Calculated properties

We ran PBEsol on tetragonal YSc₂GaN₄ in I4/mmm (-1% biaxial strain in the (100) plane) and found that its lattice constant c is 8.738 Å, its density is 5.488 g/cm³, its mean distance to the nearest neighbour is 2.149 Å, its shortest distance from Sc to its first shell of neighbours is 2.181 Å, its longest distance from Sc to its first shell of neighbours is 2.319 Å and its strain normal to the (100) plane is 0.687 %.
We ran MACE-MPA-0 (machine-learned potential) on tetragonal ordered Ga₀.₅Al₀.₅P₀.₂₅Sb₀.₇₅ in P-4m2 and found that its lowest optical phonon at the zone centre (negative if imaginary) is 57.26 cm⁻¹.
Experimentally, unstrained Ta (Im-3m) has a volume of 18.01 Å³/atom (diffraction). When Ta in Im-3m (+1.5% biaxial strain in the (110) plane) is calculated with spline MEAM (force field), the volume is 19 Å³ per atom.
We ran LDA on tetragonal ordered Hg₀.₅Mg₀.₅Se₀.₅Te₀.₅ in P4/mmm and found that its elastic Debye temperature is 230.8 K.
When hexagonal NaLaPt₁₀ in P6/mmm is calculated with PET-OMat-S (machine-learned potential), the lowest optical phonon at the zone centre (negative if imaginary) is 37.02 cm⁻¹.
When SrSnO3 (Pnma) is measured, the band gap is 4.1 eV. We ran HSE06 on cubic perovskite strontium tin oxide and found that its calculated band gap is 2.8 eV.
When monoclinic ordered Sn₀.₅Ge₂Si₀.₅N₄ in Pm is calculated with PBE+D3(BJ), the mean electron effective mass is 0.26 electron masses.
Experimentally, CdS (P63mc) has a volume of 25.12 Å³/atom (diffraction). When wurtzite cadmium monosulfide in P6₃mc is calculated with LDA, the volume is 24 Å³ per atom.